Simulation summary

Task: estimate the DFT-PBEsol result for LiTiRhPb (space group F-43m) (at 10 GPa) (remark: without LO-TO splitting).
Answer: highest-frequency Γ mode without LO–TO splitting 422 1/cm

Task: estimate the DFT-PBEsol result for orthorhombic Rb3TaS2Se2 (space group Fmm2) (remark: without LO-TO splitting).
Answer: highest-frequency Γ mode without LO–TO splitting 426 1/cm

Q: What does optPBE-vdW give for cubic Ag3Ga (space group Pm-3m) (remark: without LO-TO splitting)?
A: The highest-frequency Γ mode without LO–TO splitting is 146 1/cm.

Task: estimate the rVV10 result for trigonal Hf2SnS3Se3 (space group P3m1) (biaxial ε_∥ = -3%, (0001) plane) (remark: without LO-TO splitting).
Answer: highest-frequency Γ mode without LO–TO splitting 344 1/cm

Q: What does DFT-r2SCAN give for orthorhombic CsK2Br3 (space group Immm) (at 2 GPa) (remark: without LO-TO splitting)?
A: The highest-frequency Γ mode without LO–TO splitting is 146 1/cm.

Task: estimate the DFT-HSE06 result for tetragonal AgGaAl5 (space group P4/mmm) (remark: without LO-TO splitting).
Answer: highest-frequency Γ mode without LO–TO splitting 288 1/cm

Q: What does DFT-PBEsol give for tetragonal Rh4Zn3Al (space group I4/mmm) (remark: without LO-TO splitting)?
A: The highest-frequency Γ mode without LO–TO splitting is 315 1/cm.

Task: estimate the DFT-r2SCAN result for trigonal CsIrS2 (space group P-3m1) (remark: without LO-TO splitting).
Answer: highest-frequency Γ mode without LO–TO splitting 342 1/cm

Task: estimate the HSE12s result for tetragonal HfFeGa5 (space group P4/mmm) (remark: without LO-TO splitting).
Answer: highest-frequency Γ mode without LO–TO splitting 305 1/cm

Task: estimate the DFT-PBEsol result for Ba2BeN2 (space group I4/mmm) (-1.5% uniaxial strain along [100]) (remark: without LO-TO splitting).
Answer: highest-frequency Γ mode without LO–TO splitting 1183 1/cm

Task: estimate the DFT-r2SCAN result for SiO2 (space group I4/m) (remark: without LO-TO splitting).
Answer: highest-frequency Γ mode without LO–TO splitting 985 1/cm
Experimentally, SiO2 (rutile (stishovite), P42/mnm) has a highest zone-centre phonon of 967 cm⁻¹ (Raman scattering).

Task: estimate the PET-OMAD-S (machine-learned potential) result for MgZn5Se6 (space group P3m1) (remark: without LO-TO splitting).
Answer: highest-frequency Γ mode without LO–TO splitting 324 1/cm

Q: What does DFT-PBEsol give for rhombohedral RbLiBr2 (space group R-3m) (remark: without LO-TO splitting)?
A: The highest-frequency Γ mode without LO–TO splitting is 256 1/cm.

Task: estimate the PET-MAD-S 1.6 (machine-learned potential) result for rhombohedral Au2Ag3 (space group R-3m) (remark: without LO-TO splitting).
Answer: highest-frequency Γ mode without LO–TO splitting 153 1/cm

Q: What does DFT-PBEsol give for orthorhombic NbSi3CGe3 (space group Amm2) (remark: without LO-TO splitting)?
A: The highest-frequency Γ mode without LO–TO splitting is 774 1/cm.

Q: What does DFT-PBEsol give for rhombohedral SrPtCuZn (space group R3m) (+2.4% [1-100] uniaxial strain) (remark: without LO-TO splitting)?
A: The highest-frequency Γ mode without LO–TO splitting is 229 1/cm.